First-principles data

AlInScN₃ [P3m1]; LDA; computed widest gap in the density of states around E_F 1.527 eV; computed ε(lowest unoccupied) − ε(highest occupied) 1.527 eV
SnGe₃Se₃Te [Pm], P-on-Se substitution (P_Se) (next to 3 Ge), 8.33% P; rSCAN; computed widest gap in the density of states around E_F 0.497 eV; computed ε(lowest unoccupied) − ε(highest occupied) 0.000 eV
beta-silicon nitride, Al-on-Si substitution (Al_Si), 1 in 12; PBEsol (remark: doubtful: the moment doesn't fit the electron count, so bands are partly filled on this k-mesh); computed widest gap in the density of states around E_F 4.132 eV; computed ε(lowest unoccupied) − ε(highest occupied) 0.000 eV [experiment: undoped Si3N4 (amorphous): band gap 5.0 eV (298 K)]
TaScBa₂O₆ [P4/mmm], neutral Cu at an interstitial site (Cuᵢ), 30-atom cell; r²SCAN; computed widest gap in the density of states around E_F 1.363 eV; computed ε(lowest unoccupied) − ε(highest occupied) 0.000 eV [experiment: undoped TaScBa2O6 (Fm-3m): band gap 4.66 eV (powder, diffuse reflectance)]
MgCaF₄ [Cmmm], Sb-on-Mg substitution (Sb_Mg), 1 in 4; PBE; computed widest gap in the density of states around E_F 2.664 eV; computed ε(lowest unoccupied) − ε(highest occupied) 1.012 eV
Mg₃H₂Cl₄ [I4/mmm], neutral vacant Mg site (Va_Mg) (4-fold site), 36-atom cell; PBEsol; computed widest gap in the density of states around E_F 3.757 eV; computed ε(lowest unoccupied) − ε(highest occupied) 0.000 eV
Sc2GaN3 [Immm]; PW91; computed widest gap in the density of states around E_F 0.840 eV; computed ε(lowest unoccupied) − ε(highest occupied) 0.840 eV
Al₂YLaO₆ [R32], Sn-on-Al substitution (Sn_Al), 1 in 8; r²SCAN; computed widest gap in the density of states around E_F 3.309 eV; computed ε(lowest unoccupied) − ε(highest occupied) 0.670 eV